DFT results

Q: What does HSE06@PBE give for the (010) surface plane of gallium aluminum arsenide Ga2AlAs3 (#44) (18.1 Å film)?
A: The valence band maximum below the vacuum level is 5.4 eV.

Q: What does PBEsol give for a (0001) film of MgTiO3 (magnesium titanium trioxide) (about 9 Å thick, with Sn for the outermost Mg)?
A: The valence band maximum below the vacuum level is 5.8 eV.

Task: estimate the r2SCAN result for the (110) surface of EuO (Fm-3m) (3.5 Å film).
Answer: maximum spin magnetic moment on a single atom 6.452 μB

Q: What does PBEsol give for a neutral Ge vacancy (V_Ge) (next to 2 Ge and 2 Si) in ordered Ge0.75Si0.25 (#44) (32-atom cell, Ge-rich) (remark: doubtful)?
A: The energy of formation is 2.6 eV.

Task: estimate the LDA result for the (110) surface plane of NiSi (nickel monosilicide) (#59) (11.0 Å film).
Answer: work function φ 4.9 eV
As measured, NiSi (Pnma) has a work function of 4.82 eV.

Q: What does rev-vdW-DF2 give for a sheet of ordered GeS0.5Se0.5 (#26) (1 layer)?
A: The mean NN distance is 2.469 Å, the z_max − z_min of the atomic positions is 2.503 Å, the cell length a is 3.841 Å and the cell parameter along the b axis is 4.249 Å.

Q: What does PBE0+D3(BJ)-ATM give for C on the N site (C_N) in rock-salt aluminium nitride (3.7% C)?
A: The calculated widest gap in the density of states around EF is 5.413 eV and the calculated E_LUMO − E_HOMO is 0.000 eV.
When undoped AlN (wurtzite, P63mc) is measured, the band gap is 6.2 eV (300 K, direct).

Q: What does MACE-MPA-0+D3(BJ) (machine-learned potential) give for Cd3SSe2(110) surface (#36) (4.2 Å film)?
A: The surface energy is 0.4 J m-2.

Task: estimate the PET-OMat-S (machine-learned potential) result for Zr2BC(10-10) surface (#166) (5.8 Å film).
Answer: surface energy 2.9 J m-2

Q: What does PBEsol give for Ga3Al3N5P (#156)?
A: The electronic density of states near the Fermi level (within about 0.4 eV) is 0.067 states/eV per atom.

Task: estimate the PBE result for the lanthanum scandium sulfide La2ScS3 (#71).
Answer: calculated band-gap energy 0.0 eV

Task: estimate the HSEsol result for a (11-20) film of NaYF4 (sodium yttrium tetrafluoride) (about 8 Å thick ({110} on the underlying cubic axes)).
Answer: electron affinity χ 1.1 eV

Q: What does MACE-MPA-0+D3(BJ) (machine-learned potential) give for AlTaN2O (#9) (remark: doubtful: it relaxed to a cell whose proportions differ from the given one's by over 8%)?
A: The formation energy from the elements is -1.6 eV/atom.

Task: estimate the PBEsol result for ordered Si0.5Ge0.5C (#157).
Answer: density 4.497 g/cm3, mean NN distance 1.770 Å, cell length a 5.420 Å, length of lattice vector c 5.431 Å, mean bond length at the Ge site for 3-fold coordination 1.998 Å and mean bond length at the Si site for 3-fold coordination 1.890 Å

Q: What does r2SCAN give for Hf on the Zr site (Hf_Zr) in cubic Laves phase ZrMo2 (25% Hf)?
A: The cell length a is 7.586 Å, the average bond length at the dopant site (16 nearest neighbors) is 3.176 Å and the atomic volume change ΔΩ/Ω0 is -0.460 %.

Q: What does MACE-MPA-0+D3(BJ) (machine-learned potential) give for ordered Hf0.5Zr0.25Ti0.25S2 (#12) (remark: without LO-TO splitting)?
A: The ω_max(Γ) is 339 cm-1.

Task: estimate the r2SCAN result for Pt on the Ru site (Pt_Ru) in Mg-Ru-Sn compound MgRuSn4 (#140) (1 in 4) (remark: doubtful).
Answer: electronic density of states near the Fermi level (within about 0.4 eV) 0.332 states/eV per atom

Task: estimate the PBEsol result for In3NAsSb(11-20) surface (#156) (8.3 Å film).
Answer: electron affinity χ 4.5 eV

Q: What does PBEsol give for B1 tantalum(IV) carbide(110) surface (7.9 Å film)?
A: The electronic density of states near the Fermi level (within about 0.2 eV) is 0.475 states/eV per atom.

Q: What does r2SCAN give for I substituting for Te in zinc-blende CdTe (F-43m) (1 in 16)?
A: The cell length a is 6.595 Å, the average bond length at the dopant site (4 nearest neighbors) is 3.094 Å and the atomic volume change ΔΩ/Ω0 is 1.727 %.

Task: estimate the PBE result for a neutral Te interstitial (Te_i) in ordered Mg0.75Cd0.25Te (#215) (32-atom cell).
Answer: maximum host-atom displacement 1.447 Å

Task: estimate the PBE+D3(BJ) result for a sheet of titanium tin sulfide TiSn2S6 (#12) (2 layers).
Answer: calculated band-gap energy 0.5 eV

Task: estimate the PBE result for Sb on the Te site (Sb_Te) (next to 3 Cd and 1 Zn) in ordered Cd0.5Zn0.5Se0.5Te0.5 (#156) (25% Sb).
Answer: cell length a 4.317 Å, length of lattice vector c 14.62 Å, average bond length at the dopant site (4 nearest neighbors) 2.807 Å and atomic volume change ΔΩ/Ω0 -0.743 %

Task: estimate the HSE06 result for ZrSe2 (zirconium(IV) selenide) (#14).
Answer: calculated band-gap energy 1.0 eV
As measured, ZrSe2 (1T, P-3m1) has a band gap of 1.2 eV.

Task: estimate the PBEsol result for a neutral Te vacancy (V_Te) (site 4 of 5) in ordered Hg0.8Zn0.2Te (#8) (30-atom cell).
Answer: mean outward NN displacement Δr around the defect -0.041 Å and maximum host-atom displacement 2.436 Å

Task: estimate the PBEsol result for a neutral Ti vacancy (V_Ti) (site 3 of 3) in tantalum titanium silicide TaTi3Si4 (#47) (32-atom cell).
Answer: mean outward NN displacement Δr around the defect -0.073 Å and maximum host-atom displacement 0.118 Å

Q: What does CHGNet 0.3.0 (machine-learned potential) give for the (010) surface plane of vanadium silicide VSi (#38) (10.5 Å film) (remark: doubtful)?
A: The surface energy is 1.7 J m-2.

Task: estimate the PBE result for the (11-20) surface plane of titanium niobium aluminum carbide Ti3NbAl2C2 (#156) (7.7 Å film).
Answer: electronic density of states near the Fermi level (within about 0.2 eV) 0.701 states/eV per atom

Q: What does LDA give for the (11-20) surface plane of gallium aluminum oxide GaAlO3 (#161) (9.7 Å film)?
A: The surface energy is 2.1 J m-2.

Task: estimate the PET-OMat-S (machine-learned potential) result for the tantalum niobium carbide Ta2NbC3 (#71) (remark: without LO-TO splitting).
Answer: ω_max(Γ) 609 cm-1

Q: What does revPBE give for Ga on the Si site (Ga_Si) (site 3 of 7) in Si7CGe6 (#8) (14.3% Ga)?
A: The electronic density of states near the Fermi level (within about 0.4 eV) is 0.157 states/eV per atom.

Task: estimate the PBE result for ordered In0.5Ga0.5As0.5Sb0.5(11-20) surface (#156) (6.5 Å film).
Answer: calculated min. direct gap 0.886 eV